1. ordered GaP0.5As0.5 (Cm), biaxially strained by -3% in the (100) plane, cell otherwise fixed: r²SCAN mean nearest-neighbor separation 2.336 angstrom, smallest first-neighbour distance of phosphorus 2.316 angstrom, distance from P to its farthest first-shell neighbor 2.334 angstrom
2. GaAl3N4 (Cm), -1.5% biaxial strain in the (001) plane: PBEsol hole effective mass (harmonic mean over directions) 0.677 m₀, strain energy 6.036 meV/atom, mean biaxial stress (tension positive) -6.023 GPa
3. Sc2Ni3Ge5 (Ibam): PBE net magnetic moment μ 0.00 μB per atom
4. tellurium(IV) oxide, 2D sheet: HSE06@PBE IP 6.84 eV
5. tetragonal bismuth(III) oxybromide, biaxial ε_∥ = +0.8%, (001) plane: MACE-MPA-0+D3(BJ) (machine-learned potential) average volume per atom 20.7 Å^3/atom; vs measured: unstrained BiOBr (P4/nmm): volume = 20.64 Å³/atom (diffraction)
6. 3R-calcium disilicide (R-3m): PBEsol frequency of the lowest Γ-point optical mode (negative values denote imaginary frequencies) 169.0 cm⁻¹
7. ordered Ta0.5Nb0.5N (P-6m2): r²SCAN D(E) averaged from about 0.4 eV below to about 0.4 eV above E_F 0.069 states/eV per atom
8. GaAlAs2 (P3m1): LDA average volume per atom 22.3 Å^3/atom
9. Ga2AlBN4 (Pm): SevenNet-l3i5 (machine-learned potential) formation energy from the elements -0.70 eV/atom
10. fluorite-type cobalt disilicide (Fm-3m): CHGNet 0.3.0 (machine-learned potential) longitudinal acoustic velocity (polycrystalline average) 6.300 km s⁻¹, transverse wave speed c_T in a polycrystalline solid 2.274 km s⁻¹, Debye temperature from elastic constants 328.3 K; vs measured: Debye temperature = 520 K (calorimetric, low-temperature specific heat)
11. CoFeB (Ima2), biaxially strained by +1.6% in the (001) plane, cell otherwise fixed: PBEsol D(E) averaged from about 0.2 eV below to about 0.2 eV above E_F 0.718 states/eV per atom, spin polarization near E_F -24.49 %, largest single-site spin moment (m_max) 2.031 μ_B, mean biaxial stress (tension positive) 9.242 GPa
12. wurtzite aluminium nitride: vdW-DF-C09 (remark: without LO-TO splitting) top zone-centre optical mode 708 cm⁻¹; vs measured: AlN (F-43m): highest zone-centre phonon = 646 cm⁻¹ (film, infrared spectroscopic ellipsometry)
13. Ga2Al2SnO8 (C2/m), -1% biaxial strain in the (100) plane: PBEsol average volume per atom 11.1 Å^3/atom
14. cubic caesium lead fluoride: MACE-MPA-0 (machine-learned potential) frequency of the lowest Γ-point optical mode (negative values denote imaginary frequencies) -28.30 cm⁻¹
15. MnFe3Ni4 (P2/m), biaxial ε_∥ = -0.75%, (001) plane: MEAM (force field) strain energy 1.318 meV/atom, mean biaxial stress (tension positive) -2.482 GPa
16. Ru2CoPdSi8 (R-3m): SevenNet-0 (machine-learned potential) elastic stiffness constant C11 146.9 GPa, elastic stiffness constant C12 147.3 GPa, elastic stiffness constant C13 155.4 GPa, elastic stiffness constant C33 215.3 GPa, elastic stiffness constant C44 13.42 GPa
17. LiNbO3-type manganese metastannate, under 2.5 GPa pressure: rigid-ion Morse (force field) average volume per atom 11.6 Å^3/atom; vs measured: MnSnO3 (R-3) at ambient pressure: volume = 12.02 Å³/atom (diffraction)
18. SrTi2SnO6 (P4/mmm): SCAN (remark: doubtful) average electron effective mass 0.65 m₀
19. ordered K0.5Na0.5F (R-3m): vdW-DF-cx average volume per atom 16.1 Å^3/atom
20. L12 Pt3Ag: PBEsol average volume per atom 15.3 Å^3/atom; vs measured: volume = 14.83 Å³/atom (diffraction)
21. Cd4SeTe3 (P-4m2), on the lattice of Hg4SeTe3: PBEsol hole effective mass (harmonic mean over directions) 0.123 m₀, polycrystalline shear modulus in the Voigt-Reuss-Hill approximation 14.59 GPa, E_Hill 39.11 GPa, elastic stiffness constant C11 65.16 GPa, elastic stiffness constant C12 23.69 GPa
22. ordered GeS0.5Se1.5 (C2), +1.6% [001] uniaxial strain: r²SCAN frequency of the lowest Γ-point optical mode (negative values denote imaginary frequencies) 58.50 cm⁻¹, mean electronic dielectric constant ε_∞ 6.129, zero-frequency electronic refractive index (directional average) 2.476
23. InB2N3 (Amm2): rev-vdW-DF2 density ρ 4.579 g/cm³, mean nearest-neighbor separation 1.535 angstrom, lattice parameter along the a axis 6.098 angstrom, cell length b 2.735 angstrom, unit-cell parameter c 15.52 angstrom, mean In-site bond distance (CN = 3) 2.023 angstrom
24. rhombohedral elemental antimony (R-3m), biaxially strained by +2% in the (0001) plane, cell otherwise fixed: SCAN strain energy 9.781 meV/atom, mean biaxial stress (tension positive) 2.518 GPa
25. perovskite gadolinium scandium oxide, -3% [100] uniaxial strain: rigid-ion Morse (force field) strain energy 8.899 meV/atom, uniaxial normal stress (compression negative) -7.430 GPa
26. rock salt gallium monotelluride: PBE+D3(BJ) DOS at E_F 0.376 states/eV per atom, avg. Fermi velocity v_F 12.05 10⁵ m/s, ΔE (vs. P63mc phase) 53.03 meV/atom
27. CrMoN2 (Cm): SevenNet-l3i5 (machine-learned potential) frequency of the lowest Γ-point optical mode (negative values denote imaginary frequencies) 76.45 cm⁻¹
28. W2Mo2S3Se5 (Pm): HSE06 theoretical direct band gap 1.645 eV
29. FeCo4O5 (P-1): PBE+U lattice parameter along the a axis 3.029 angstrom, cell length b 3.040 angstrom, unit-cell parameter c 12.56 angstrom
30. gadolinium oxyselenide (P-3m1): HSE03 largest single-site spin moment (m_max) 6.849 μ_B
31. Sn2ScTaO6 (P4/mmm): PBE theoretical electronic band gap 1.61 eV
32. ordered Sn0.5Ge0.5O (Cmc21), under 1 GPa pressure: rev-vdW-DF2 average volume per atom 15.9 Å^3/atom